First-principles data

At the PET-MAD-S 1.6 (machine-learned potential) level, tetragonal Pb₂AuZr (space group P4/nmm) (remark: without LO-TO splitting) shows a highest optical phonon frequency at Γ of 135 cm-1.

According to GFN1-xTB (tight binding), GeSi5N8 (space group I-4) (+0.75% uniaxial strain along [110]) has a me* of 0.93 m₀.

According to GW (G0W0 from PBE), monoclinic Al₂InPAs₂ (space group Cm) has a calculated smallest direct gap of 1.905 eV.

At the HSE06 level, rhombohedral Sc₃YB₄O₁₂ (space group R32) shows a calculated Eg of 6.66 eV.

According to PBEsol, Pb6SeTe5 (space group P2/m) has a lattice parameter a of 7.820 angstrom, a lattice parameter b of 4.517 angstrom, a cell parameter along the c axis of 11.06 angstrom, a ρ_calc of 8.331 g cm⁻³, an average nearest-neighbor distance of 3.161 angstrom and a ∠(a, c) of the conventional cell of 90.01 deg.

According to PBEsol, tetragonal GaCuI₄ (space group I4̄) (+2.25% biaxial strain in the (001) plane) has a directionally averaged hole effective mass (harmonic mean) of 0.806 m₀, an E(ε) − E(0) of 0.728 meV per atom and an average in-plane stress (tensile positive) of 0.153 GPa.

According to r2SCAN, tetragonal SrO₂ (strontium dioxide) (space group I4/mmm) (on the lattice of BaO2) has a directionally averaged hole effective mass (harmonic mean) of 2.304 m₀.

At the HSE06@PBE level, LiInHf2O6 (space group Pmm2) (at 6 GPa) shows a calculated Eg of 3.77 eV.

Experiment gives unstrained CuGaS2 (I-42d) a volume of 18.72 Å³/atom (diffraction). According to SevenNet-l3i5 (machine-learned potential), rhombohedral CuGaS₂ (copper thiogallate) (space group R3̄m) (+1.5% biaxial strain in the (0001) plane) has a cell volume per atom of 16.2 Å³/atom.

According to PBEsol, orthorhombic Pb₂ZrBaO₇ (space group Imma) has a ρ_calc of 7.861 g cm⁻³, an average nearest-neighbor distance of 2.193 angstrom, a lattice parameter a of 7.439 angstrom, a lattice parameter b of 7.690 angstrom, a cell parameter along the c axis of 11.15 angstrom and a mean distance d_avg of the 6 nearest atoms from the Pb site of 2.180 angstrom.

At the PBE+D3(BJ) level, rhombohedral MoAsI (space group R3m) (+2% uniaxial strain along [1-100], other dimensions held) shows an average nearest-neighbor distance of 2.625 angstrom, a minimum first-shell coordination distance d_min of As of 2.557 angstrom and a largest As–ligand distance in the first coordination shell of 2.570 angstrom.

At the LAK level, hexagonal Cd₄CuP₃ (space group P6̄m2) (at 1 GPa) shows a mean density of states in a window of roughly ±0.2 eV centred on EF of 0.229 states/eV per atom.

At the PBEsol level, tetragonal SnNbBa₂O₆ (space group P4/mmm) (-1.5% biaxial strain in the (001) plane) shows a cell volume per atom of 14.0 Å³/atom.

Experimentally, Mg2Sn (Fm-3m) has a formation enthalpy of -78.4 kJ/mol. According to LDA, antifluorite dimagnesium stannide (space group Fm3̄m) has a formation energy from the elements of -0.24 eV atom⁻¹.

According to PBE, cubic MnFe (space group Pm3̄m) has a mean density of states in a window of roughly ±0.2 eV centred on EF of 1.188 states/eV per atom, an average vF of 2.969 10⁵ m/s, a spin polarization near the Fermi level of 50.56 % and a max. atomic spin moment ms of 1.642 μB.

At the MACE-MPA-0 (machine-learned potential) level, monoclinic NbTi₃B₄ (space group Pm) shows a formation energy from the elements of -0.84 eV atom⁻¹.